Task: estimate the MACE-MPA-0+D3(BJ) (machine-learned potential) result for Ba2UPbO6 (space group Fm-3m).
Answer: volume 18.4 Å³ per atom

Task: estimate the HSE06 result for BaMgF4 (space group Cmcm) (+2% uniaxial strain along [010]).
Answer: volume 14.7 Å³ per atom
When unstrained BaMgF4 (Cmc21) is measured, the volume is 14.44 Å³/atom (100 K, diffraction).